Simulation summary

1. AcBiO2Se (space group Cm), no spin: DFT-r2SCAN mean atomic volume 21.5 Å³/atom
2. HfTaPb5Te (space group P4/nmm): r2SCAN+rVV10 mean atomic volume 27.7 Å³/atom
3. BaGa2SiSe6 (space group P1): DFT-r2SCAN mean atomic volume 26.9 Å³/atom
4. Li2HfI6 (space group P-31m): r2SCAN+rVV10 mean atomic volume 33.0 Å³/atom
5. Li2BaCd2Ge2 (space group R-3m): r2SCAN+rVV10 mean atomic volume 22.4 Å³/atom
6. CsAlO2 (space group Fd-3m): DFT-r2SCAN mean atomic volume 16.8 Å³/atom [measured: volume 16.60 Å³/atom (diffraction)]
7. SrZn2 (space group P6/mmm): DFT-r2SCAN mean atomic volume 25.0 Å³/atom [measured: SrZn2 (Imma): volume 24.28 Å³/atom (diffraction)]
8. Pb2NbMoSe4 (space group Pmm2): rev-vdW-DF2 mean atomic volume 24.0 Å³/atom
9. Rb2Ga12Se13 (space group P-6): r2SCAN+rVV10 mean atomic volume 29.7 Å³/atom
10. Lu2SiBr2 (space group P-3m1): r2SCAN+D4 mean atomic volume 27.3 Å³/atom
11. Ba2TiSnO6 (space group Fm-3m): DFT-r2SCAN mean atomic volume 13.4 Å³/atom
12. K3Cu3Ta2S8 (space group C2/c): r2SCAN+rVV10 mean atomic volume 24.4 Å³/atom